crystal & space group & case & method & result & experiment \\
\hline
orthorhombic CuTe & - & spin-paired calculation & r2SCAN+rVV10 & formation energy -0.07 eV/atom & CuTe (Pmmn): formation enthalpy = -23.5 kJ/mol (give or take 0.016, at 298 K, from the electromotive force of cells) \\
Ti2SiC MAX phase & - & - & DFT (r2SCAN) & formation energy -0.86 eV/atom & - \\
Ga2SiTe & P-4m2 & - & DFT (r2SCAN) & volume 25.8 Å³/atom & - \\
GaMg16Ra2 & R3m & compare: mixture & LDA against the same mixture & energy in LDA above the mixture of its competing phases 12 meV per atom & - \\